Simulation summary

| formula | space group | system | theory | result | measured |
|---|---|---|---|---|---|
| Mn3GeSeS3 | R3m | - | HSE06 | computed VBM–CBM gap 0.53 eV | - |
| RbCuH₂ | C2/c | temperature: 600, doping: 21 | r2SCAN's bands with HSE06's correction to the gap (with spin-orbit coupling) | computed band gap with SOC (negative for band overlap) 2.47 eV | - |
| W₃Se₂S₄ | P6̄2m | - | an independent-particle absorption spectrum (r2SCAN+rVV10, shifted to HSE06's gap) | birefringence at 589 nm 1.255; refractive index n (λ = 589 nm) 3.68; computed blueshift of the optical absorption onset from the electronic band gap 0.42 eV | - |
| SrAg₄Cd₂ | I4/mmm | - | r2SCAN | formation enthalpy -0.20 eV atom⁻¹ | - |
| LuCoGa₅ | P4/mmm | - | r2SCAN, for the best-conducting or the mean polarisation | lowest plasmon excitation energy (polarization-averaged or polarized along the best-conducting direction) 15.08 eV | - |
| ZnAl₂GeO₆ | R3 | - | HSE06 | computed Eg (direct) 5.80 eV | - |
| RbBaIrH₆ | F4̄3m | - | r2SCAN | mean atomic volume 15.1 Å³ per atom | - |
| kawazulite (Bi₂Te₂Se) | - | - | r2SCAN+rVV10 | formation enthalpy -0.34 eV atom⁻¹ | formation enthalpy = -101.6 kJ/mol (powder, 298 K, EMF of concentration cells) |